Computed values

PBEsol predicts that a sheet of MnFeSSe (+1.2% uniaxial strain in its plane, at right angles to a shortest lattice vector) (remark: doubtful) has a computed band gap E$_g$ of 0.0 eV. PBE gives niobium molybdenum oxide (NbMoO$_4$) (Pmn2$_1$, #31) an E$_f$ of -2.2 eV atom⁻¹. PBEsol predicts that a 2D sheet of cadmium bromide has a nearest-neighbor distance averaged over all atoms of 2.773 Å, a thickness t measured between outermost atomic centres of 3.124 Å, a lattice parameter a of 3.968 Å and a mean distance between the bromine site and the 3 closest atoms of 2.773 Å. SevenNet-l3i5 (machine-learned potential) predicts that rhombohedral Bi₂TiAlO₆ (R3) has a wavenumber of the lowest-lying optical phonon at the Brillouin zone centre (negative if imaginary) of 57.66 1/cm. revPBE+D3(BJ) gives Sn$_2$GeSiO$_8$ (P2/m, #10) (under biaxial strain of +4.5% in the (001) plane, other dimensions fixed) an energy difference ΔE with respect to the unstrained lattice of 56.87 meV/atom and an average in-plane stress (σ$_{xx}$ + σ$_{yy}$)/2 (tensile > 0) of 17.30 GPa. PET-OMat-S (machine-learned potential) predicts that tantalum zirconium nitride (TaZr$_2$N$_3$) (I4/mmm, #139) (remark: without LO-TO splitting) has a maximum zone-center phonon frequency (no LO-TO splitting) of 531 1/cm. PBEsol predicts that MoSi2-type Hf$_2$Cu has a cell volume per atom of 18 Å³/atom. As measured, it has a volume of 18.64 Å³/atom (diffraction). r2SCAN predicts that aluminum tantalum niobium sulfide (Al$_2$TaNbS$_8$) (C2, #5) (under biaxial strain of +3% in the (001) plane) (remark: doubtful) has a hole conductivity effective mass (directional harmonic mean) of 1.188 m_e. GFN1-xTB (tight binding) gives W$_3$MoS$_6$Se$_2$ (P3m1, #156) a cell volume per atom of 18 Å³/atom. HSE06 predicts that cadmium titanium tin oxide (Cd$_2$TiSnO$_6$) (R3, #146) (under biaxial strain of +2% in the (0001) plane) has a computed direct gap E$_g$,dir of 3.741 eV. PBE gives intermetallic TaMoCo$_6$ (P4/mmm, #123) (under biaxial strain of +4.5% in the (001) plane) a lattice parameter a of 3.772 Å, a unit-cell edge length c of 6.918 Å, a D$_{calc}$ of 10.64 g/cc, a nearest-neighbor distance averaged over all atoms of 2.541 Å, a shortest Ta–neighbor distance in the first coordination shell of 2.595 Å and a distance from Ta to its farthest first-shell neighbor of 2.667 Å. PBEsol gives ZnO (F-43m) (remark: without LO-TO splitting) a maximum zone-center phonon frequency (no LO-TO splitting) of 384 1/cm. Measurements on ZnO (P63mc) find a highest zone-centre phonon of 551.7 cm⁻¹ (single crystal, 10 K, inelastic neutron scattering).